Calculations on hcp La (P63/mmc) with PBEsol+SOC yield a Fermi velocity averaged over the Fermi surface of 3.492 10⁵ m/s. Calculations on tetragonal bismuth ferrite (+1.6% equibiaxial strain in (001)) with rev-vdW-DF2 yield a volume of 13.2 Å3/atom. Experimentally, unstrained BiFeO3 (R3c) has a volume of 12.40 Å³/atom (10 K, diffraction). With r2SCAN+rVV10, we obtain for W3MoSe8 (P-6m2) a calculated density of 8.566 g/cc, a mean distance to the closest neighbouring atom of 2.530 Å, an a-axis length of 3.301 Å, a c lattice constant of 26.27 Å and a mean bond length between the Se site and its 3 nearest neighbours of 2.530 Å. Calculations on hexagonal NaLiS₂ (P6₃/mmc) with RPBE yield a calculated band gap E_g of 1.00 eV. With GFN1-xTB (tight binding), we obtain for Al5NP4 (R3m) a volume of 19.8 Å3/atom. Calculations on orthorhombic In₂TeO (Ima2) with GGA-PBE yield a hole effective mass (harmonic mean over directions) of 0.615 m0. With SevenNet-l3i5 (machine-learned potential), we obtain for rhombohedral NiAgCu₂ (R3m) a bulk elastic modulus of 138 GPa. With PBE+D3(BJ), we obtain for trigonal InAlPAs (P3m1) a calculated band gap E_g of 0.80 eV. With GGA-PBE, we obtain for orthorhombic Sm₂Sc₂Ni₇Si₂ (Pbam) a formation energy of -0.55 eV atom⁻¹. Calculations on monoclinic HfNbO₄ (C2/m) with GGA-PBEsol (remark: doubtful: it includes the strain energy of another functional's geometry) yield a formation energy of -2.98 eV atom⁻¹. With GGA-PBE, we obtain for rhombohedral AgCu₃Ni₂Sn₂ (R3m) (2.5 GPa) an a-axis length of 4.342 Å, a c lattice constant of 21.35 Å, a calculated density of 9.334 g/cc, a mean distance to the closest neighbouring atom of 2.597 Å, a smallest first-neighbour distance of tin of 2.594 Å and a maximum first-shell Sn–neighbour separation r_max of 3.205 Å. With DFT-LDA, we obtain for hexagonal MoSeTe (P6̄m2) (uniaxial strain ε = +2.25% along [11̄00]) a strain-induced change in total energy of 4.977 meV per atom and a uniaxial stress σ (positive in tension) of 3.294 GPa. Calculations on YGaAlN3 (Imm2) with GGA-PBEsol yield an a-axis length of 3.076 Å, a length of lattice vector b of 4.586 Å, a c lattice constant of 9.241 Å, a calculated density of 5.800 g/cc, a mean distance to the closest neighbouring atom of 2.083 Å and a smallest first-neighbour distance of yttrium of 2.298 Å. With DFT-LDA, we obtain for cubic perovskite cadmium titanate (Pm3̄m) (remark: doubtful: it includes the strain energy of another functional's geometry) a formation energy of -2.34 eV atom⁻¹. When CdTiO3 (hexagonal, R-3) is measured, the formation enthalpy is -2.4597 eV/atom (298 K). With DFT-LDA, we obtain for GeSb2Te4 (R-3m) (-1.5% uniaxial strain along [1-100]) a D(E) averaged from about 0.2 eV below to about 0.2 eV above E_F of 0.334 states/eV per atom, a strain-induced change in total energy of 0.912 meV per atom and a uniaxial stress σ (positive in tension) of -0.665 GPa. Calculations on a nanosheet of SnBiSbTe₄ with PW91 yield a hole effective mass (harmonic mean over directions) of 0.673 m0.